Simulation summary

DFT-r2SCAN run on BaPb2Cl6 in P-31m finished: shear modulus = 7 GPa, Young's modulus = 18 GPa
DFT-r2SCAN run on MnIr3 in P63/mmc finished: bulk elastic modulus = 281 GPa
DFT-r2SCAN run on Fe-Rh-Ga compound FeRh4Ga5 in P4/mmm finished: atomic volume = 13 Å3/atom
r2SCAN+rVV10 run on Zn2SnSiAs4 in I-4 finished: atomic volume = 23 Å3/atom
DFT-r2SCAN run on Ba3Ga2O5F2 in I4/mmm, (001) facet finished: E_surf = 0.3 J/m²
DFT-r2SCAN run on Ca2Pd4Ge3 in Cmce, (130) surface finished: E_surf = 1.0 J/m²
DFT-r2SCAN run on Mn-Fe-Ga compound Mn2Fe3Ga3 in C2/m finished: atomic volume = 13 Å3/atom
DFT-r2SCAN run on hafnium tin oxide Hf3SnO8 in P2, (111) facet finished: E_surf = 1.5 J/m²
DFT-r2SCAN run on Y-Co-Ga compound Y5Co5Ga in Cmcm finished: maximum on-site magnetic moment = 1.45 μ_B, μ0M = 0.00 T, magnitude of the spin polarization at the Fermi level = 0.00 %, energy by which FM order is favored over the best competing order = -7 meV per magnetic atom
r2SCAN+rVV10 run on SrIn2I8 in C2/m, (311) surface finished: E_surf = 0.2 J/m²
r2SCAN+rVV10 run on Ac2MnO5 in Pnma finished: bulk elastic modulus = 137 GPa
r2SCAN+rVV10 run on SiTeS in P-1 finished: magnetization M = 0.0 μB per atom
DFT-r2SCAN run on molybdenum cobalt boride Mo2CoB2 in Immm finished: ΔHf = -0.5 eV/atom
DFT-r2SCAN run on Mg4Rh3Au in R-3m finished: theoretical electronic band gap = 0.0 eV
HSEsol run on CdAsP in Pna21 finished: ΔHf = -0.1 eV/atom
DFT-r2SCAN run on perovskite RbUO3 finished: ΔHf = -3.2 eV/atom [experiment: formation enthalpy -1521 kJ/mol (298.15 K, solution calorimetry)]
r2SCAN+DMFT at 600 K run on KMn2N2 in I4/mmm, double counting: following, kelvin: 600 finished: minimum of the magnetic-ion character at the VBM and at the CBM (DMFT, 0 if gapless or if the gap is set by a wide band) = 0.00 %
HSE06+TS (on r2SCAN+rVV10's structures) run on Bi2MnTe4 in R-3m, scheme: MBD-FI, parts: layers finished: exfoliation energy per unit area (HSE06+TS-vdW) = 17.4 meV/Å²
r2SCAN+U run on magnesium cadmium iron oxide MgCdFe4O8 in R3m finished: atomic volume = 11 Å3/atom
DFT-HSE06 run on KAsF6 in R-3 finished: theoretical electronic band gap = 8.2 eV
DFT-r2SCAN run on calcium tin fluoride CaSnF6 in Fm-3m finished: theoretical electronic band gap = 6.7 eV
DFT-HSE06 run on Bi2S6O21 in P-1 finished: theoretical electronic band gap = 6.0 eV
AFQMC on cohesion (with the RPA's size correction) run on galena (lead sulfide) in Fm-3m finished: E_coh (AFQMC) = 3.78 eV/atom, relative correlation contribution to the cohesive energy = 54 % [experiment: cohesive energy 570 kJ/mol (heats of formation)]
DFT-r2SCAN run on MnNiSi in Pnma finished: magnetization M = 1.0 μB per atom [experiment: saturation moment per atom 0.8733 μB (saturation magnetization)]